{"compound": "MgZnAl4O8", "space_group": "F-43m", "system": "at 10 gigapascals", "method": "HSE06@PBE", "computed smallest direct gap [eV]": 6.598}
{"compound": "Ba2ZrTiO6", "space_group": "P4/mmm", "system": "-2% strain applied along the [110] axis", "method": "HSEsol", "computed smallest direct gap [eV]": 3.792}
{"compound": "PtOSe", "space_group": "P3m1", "system": "on the lattice of PtOTe", "method": "LAK", "remark": "doubtful: the gap is so narrow that the bands may be crossed or inverted", "computed smallest direct gap [eV]": 0.916}
{"compound": "Y3Sc2AlN6", "space_group": "Cm", "system": "(100)-plane biaxial strain: -0.8%", "method": "PBEsol", "computed smallest direct gap [eV]": 0.397}
{"compound": "InGa3N4", "space_group": "Pm", "system": "ε = +2% along [010], all other strain components zero", "method": "LDA", "computed smallest direct gap [eV]": 0.771, "expt.": "InGa3N4 (alloy, P63mc): band gap 2.55 eV (film, 105 nm, 295 K, optical transmission)"}
{"compound": "K2SeO", "space_group": "P63mc", "system": "-1.6% uniaxial strain along [0001]", "method": "PBE0@PBE", "computed smallest direct gap [eV]": 3.006}
{"compound": "lithium bismuthate", "space_group": "R-3c", "system": "at 2.5 gigapascals", "method": "revTPSS", "computed smallest direct gap [eV]": 0.842, "expt.": "LiBiO3 (Pccn) at ambient pressure: optical gap 1.7 eV (diffuse reflectance)"}
{"compound": "Zn4SSe3", "space_group": "Pm", "method": "PBE0@PBE", "computed smallest direct gap [eV]": 3.284}
{"compound": "MgCdW2O8", "space_group": "P2", "method": "PBE", "computed smallest direct gap [eV]": 3.136}
{"compound": "hexagonal WO3", "space_group": "P6/mmm", "system": "+1.6% uniaxial strain along [0001], other dimensions held", "method": "HSE06@PBE", "computed smallest direct gap [eV]": 2.980, "expt.": "unstrained WO3 (P21/c): smallest direct gap 3.5 eV (direct optical gap, photoelectrochemical)"}
{"compound": "Ca5As3H", "space_group": "P63/mcm", "system": "+2% biaxial strain in the (0001) plane, other dimensions held", "method": "PBEsol", "computed smallest direct gap [eV]": 0.372}
{"compound": "Al3B5N8", "space_group": "Pm", "method": "HSE06", "computed smallest direct gap [eV]": 4.111}